Calculated properties

compound; symmetry; case; functional; remark; result; measured
GeI3; R-3; +3% biaxial strain in the (10-10) plane, other dimensions held; PBEsol+D3; -; "energy relative to the unstrained cell 5.898 meV/atom; mean in-plane stress, positive in tension 0.720 GPa"; -
Zr₃PtPdNiAl₃; P6̄2c; -; PBEsol; -; "density of states within about 0.4 eV of the Fermi level 0.484 states/eV per atom; energy relative to the P-6 order -1.692 meV/atom"; -
GeIn2Te4; I-4; -; PET-MAD-S 1.6 (machine-learned potential); -; volume 37.6 Å³ per atom; -
Ca2PtPdPb4; Amm2; on the lattice of Ba2PtPdPb4; r2SCAN; -; "mean distance to the nearest neighbour 2.989 Å; mean distance from the Ca site to its 13 nearest neighbours 3.699 Å"; -
Ru₂Al₃; I4/mmm; -1.5% (001) biaxial strain; revTPSS; -; computed band gap 0.00 eV; -
Fe₂Sb₃; R3̄c; -0.75% (0001) biaxial strain; PBEsol+DMFT; -; "largest lasting moment of a d shell in the paramagnet 0.416 μB; largest instantaneous moment of a d shell 1.737 μB; mass enhancement of the quasiparticles 1.500"; -
LiSb₃O₈; C2/m; -; HSE06; -; computed smallest direct gap 2.007 eV; -
ordered Ga₀.₆₂₅Al₀.₃₇₅As; R3m; R3m ordering, 38% unlike pairs; WC; doubtful: it includes the strain energy of another functional's geometry; formation energy -0.38 eV per atom; -
C₉H₈INO₂S; P1̄; at 1.5 gigapascals; r2SCAN+D3(BJ); without LO-TO splitting; highest zone-center phonon 3155 cm⁻¹; -
MoMnIrGe; F4̄3m; -; r2SCAN; doubtful; volume 14.0 Å³ per atom; -
reidite (ZrSiO4); I41/a; at 12 GPa; r2SCAN; -; computed smallest direct gap 4.974 eV; -
TiW₂NiSi₄; Pm; uniaxial [010] strain of +2.4%; r2SCAN; -; volume 13.7 Å³ per atom; -
AuSnSb; F4̄3m; -; vdW-DF-cx; -; bulk modulus 70 GPa; -
strontium plumbate; I4/mcm; with the lattice vectors of SrRuO₃; optB86b-vdW; -; computed band gap 0.77 eV; unstrained SrPbO3 (Pnma): band gap = 1.76 eV (optical)
FeCuSi; P6₃/mmc; -; PET-OMat-S (machine-learned potential); not the ground state; "elastic constant C44 47.83 GPa; Poisson's ratio (Hill average) 0.393; longitudinal speed of sound in a polycrystal 5.277 km/s; transverse speed of sound in a polycrystal 2.215 km/s; elastic Debye temperature 330.0 K"; -
Ag₂CdSiS₃Te; Pc; -; PBEsol; -; electron effective mass 0.21 electron masses; -
FeCoNi₆; P4/mmm; -; r2SCAN; -; lowest optical phonon at the zone centre (negative if imaginary) 152.3 cm⁻¹; -
InCr₄NiSe₈; F4̄3m; uniaxial [001] strain of +2.25%; MACE-MPA-0 (machine-learned potential); -; "energy relative to the unstrained cell 1.626 meV/atom; uniaxial stress, positive in tension 1.120 GPa"; -
Co₂Pt₄AuCu; P4mm; (110)-plane biaxial strain: +3%, cell clamped out of plane; r2SCAN; -; magnetic moment 0.67 μB per atom; -
Sc₅Pt₄Zn; P4/mmm; -; LDA; -; density of states within about 0.2 eV of the Fermi level 0.638 states/eV per atom; -
BaPd3Ge; Imma; -; PET-OMat-S (machine-learned potential); -; volume 22.5 Å³ per atom; -
wurtzstannite CZTS; -; -; PBEsol; -; volume 19.4 Å³ per atom; Cu2ZnSnS4 (I-4): volume = 20.02 Å³/atom (293 K, diffraction)
CdI2-type silicon disulfide; -; -; HSE06+D3(BJ); -; "onset of strong absorption (10 per μm) 4.556 eV; reflectance at 589 nm 21.00 %; refractive index at 589 nm 2.692; extinction coefficient at 589 nm 0.000; refractive index at 193 nm 3.523; extinction coefficient at 193 nm 1.415"; -
Mo₃Co₃Ni₂; Pmm2; -; SevenNet-l3i5 (machine-learned potential); -; lowest optical phonon at the zone centre (negative if imaginary) -71.03 cm⁻¹; -